With r²SCAN, we obtain for BaSiO3 (barium metasilicate) (space group R-3m, no. 166) a cell volume per atom of 12 A^3/atom.
With r2SCAN+rVV10, we obtain for GeSc2Te4 (space group P2/m, no. 10) a cell volume per atom of 29 A^3/atom.
Calculations on RbIn2Sn2 (space group I4/mmm) with r2SCAN+rVV10 yield a cell volume per atom of 32 A^3/atom.
With r2SCAN+U, we obtain for NiB4O7 (space group Cmcm) a cell volume per atom of 7 A^3/atom.
Calculations on VIrBe4 (space group F-43m) with GGA-PBEsol yield a cell volume per atom of 9 A^3/atom.
With r²SCAN, we obtain for La2C (space group R-3m) a cell volume per atom of 28 A^3/atom.
With r2SCAN+rVV10, we obtain for defect chalcopyrite mercury gallium selenide a cell volume per atom of 26 A^3/atom.
With r²SCAN, we obtain for intermetallic Pd3Ag4 (space group Immm, no. 71) a cell volume per atom of 16 A^3/atom.
With r²SCAN, we obtain for CuHgInTe3 (copper mercury indium telluride) (space group C2221, no. 20) a cell volume per atom of 32 A^3/atom.
Calculations on MgC2O4 (magnesium oxalate) (space group P21/c, no. 14) with r²SCAN yield a cell volume per atom of 10 A^3/atom.
Calculations on Ca2VO3 (calcium vanadium oxide) (space group P-3m1, no. 164) with r²SCAN yield a cell volume per atom of 12 A^3/atom.
With r²SCAN, we obtain for intermetallic YCu4Zn2 (space group I4/mmm, no. 139) a cell volume per atom of 14 A^3/atom.
With r²SCAN, we obtain for Zr2ZnN (zirconium zinc nitride) (space group P63/mmc, no. 194) a cell volume per atom of 16 A^3/atom.
With r²SCAN, we obtain for Ca4Al6O12S (space group I-43m) a cell volume per atom of 16 A^3/atom.
Calculations on CuHg2GaS4 (copper mercury gallium sulfide) (space group I-4, no. 82) with r2SCANh yield a cell volume per atom of 22 A^3/atom.
Calculations on CaFe2O4-type strontium yttrium oxide with HSE yield a cell volume per atom of 15 A^3/atom. When it is measured, the volume is 14.58 Å³/atom (diffraction).
With r²SCAN, we obtain for La2Ag5Al5 (space group Pmmm) a cell volume per atom of 20 A^3/atom.
With r2SCAN+rVV10, we obtain for NaTaSiO5 (space group C2/c) a cell volume per atom of 12 A^3/atom.
Calculations on GeMoSi (space group P4/nmm, no. 129) with r²SCAN yield a cell volume per atom of 14 A^3/atom.
Calculations on CuSb3 (copper antimonide) (space group R-3m, no. 166) with r2SCAN+rVV10 yield a cell volume per atom of 24 A^3/atom.
Calculations on F6InP (space group R-3, no. 148) with r2SCAN+rVV10 yield a cell volume per atom of 14 A^3/atom.
With r2SCAN+rVV10, we obtain for Lu7Pd2Te2 (lutetium palladium telluride) (space group Imm2, no. 44) a cell volume per atom of 25 A^3/atom. Measurements on it find a volume of 25.34 Å³/atom (diffraction).
With r²SCAN, we obtain for intermetallic Ni3Cu13 (space group Amm2, no. 38) a cell volume per atom of 11 A^3/atom.
Calculations on intermetallic Fe9Co7 (space group Pm-3m, no. 221) with r²SCAN yield a cell volume per atom of 11 A^3/atom.